B3PW91 gives Te substituting for Se (site 3 of 3) in TiSe3 (P21/m) (1 in 24) (remark: doubtful) a calculated maximum gap around the Fermi energy of 0.735 eV and a calculated energy separation between the highest filled and lowest empty states of 0.735 eV.
HSE gives monoclinic Sr3As2 (strontium arsenide) (C2/m) a calculated maximum gap around the Fermi energy of 0.699 eV and a calculated energy separation between the highest filled and lowest empty states of 0.699 eV.
HSE gives a neutral Sc-on-Fe antisite (site 1 of 2) in LaScFe2O6 (R3) (40-atom cell) a calculated maximum gap around the Fermi energy of 2.643 eV, a calculated energy separation between the highest filled and lowest empty states of 2.643 eV, a M_tot per cell of 35 Bohr magnetons and a largest local spin magnetic moment μ_spin of 4.135 Bohr magnetons.
DD-RSH-CAM gives Na2TiTeO6 (R-3) a calculated maximum gap around the Fermi energy of 4.865 eV and a calculated energy separation between the highest filled and lowest empty states of 4.865 eV.
PBE0 predicts that Sb substituting for Bi (6-fold site) in pilsenite (Bi4Te3) (R-3m) (25% Sb) (remark: doubtful) has a calculated maximum gap around the Fermi energy of 0.820 eV and a calculated energy separation between the highest filled and lowest empty states of 0.820 eV.
HSE predicts that tetragonal Li2MgTiO4 (lithium magnesium titanium oxide) (I-4m2) has a calculated maximum gap around the Fermi energy of 3.476 eV and a calculated energy separation between the highest filled and lowest empty states of 3.476 eV.
HSE06+D3(BJ) predicts that neutral V_Sb (site 3 of 3) in triclinic ScSb3Se4Te2 (P1) (30-atom cell) (remark: doubtful: the moment doesn't fit the electron count, so bands are partly filled on this k-mesh) has a calculated maximum gap around the Fermi energy of 1.004 eV, a calculated energy separation between the highest filled and lowest empty states of 0.000 eV, a M_tot per cell of 0.752 Bohr magnetons and a largest local spin magnetic moment μ_spin of 0.223 Bohr magnetons.
HSE gives InGaZnO4 (R3m) a calculated maximum gap around the Fermi energy of 3.020 eV and a calculated energy separation between the highest filled and lowest empty states of 3.020 eV. In the lab, InGaZnO4 (R-3m) shows a band gap of 3.5 eV (single crystal).
HISS predicts that Mn_Ti in LiNbO3-type MgTiO3 (1 in 8) has a calculated maximum gap around the Fermi energy of 4.614 eV, a calculated energy separation between the highest filled and lowest empty states of 4.614 eV, a M_tot per cell of 3 Bohr magnetons and a largest local spin magnetic moment μ_spin of 2.743 Bohr magnetons. Experimentally, undoped MgTiO3 (R-3) has a band gap of 3.7 eV (298 K).
HLE16 gives orthorhombic CuGeO3 (Pmma) (remark: not the ground state; doubtful) a calculated maximum gap around the Fermi energy of 2.064 eV. Experiment gives CuGeO3 (Pmma) a band gap of 3.5 eV (orthorhombic chain germanate, optical absorption).
HSE predicts that hexagonal LiO has a calculated maximum gap around the Fermi energy of 4.614 eV and a calculated energy separation between the highest filled and lowest empty states of 4.614 eV. When it is measured, the optical gap is 3.0 eV (powder, 295 K, UV/Vis diffuse reflectance).
GGA-PBEsol gives neutral v_O (site 3 of 3) in monoclinic SrVP2O8 (C2/m) (48-atom cell) a calculated maximum gap around the Fermi energy of 0.800 eV and a calculated energy separation between the highest filled and lowest empty states of 0.031 eV.
r²SCAN gives triclinic TlMo2O2Cl7 (P-1) (remark: doubtful) a calculated maximum gap around the Fermi energy of 1.289 eV.
LAK predicts that a neutral As vacancy (site 5 of 5) in In8P3As5 (R3m) (48-atom cell) has a calculated maximum gap around the Fermi energy of 0.267 eV and a calculated energy separation between the highest filled and lowest empty states of 0.000 eV.
HSE gives monoclinic Sr5LuO12 (strontium lutetium oxide) (Pm) (far pair) a calculated maximum gap around the Fermi energy of 4.284 eV and a calculated energy separation between the highest filled and lowest empty states of 4.284 eV.
DD-r2SCANH+SOC gives Hf2N2O (P21/m) a calculated maximum gap around the Fermi energy of 2.486 eV and a calculated energy separation between the highest filled and lowest empty states of 2.486 eV.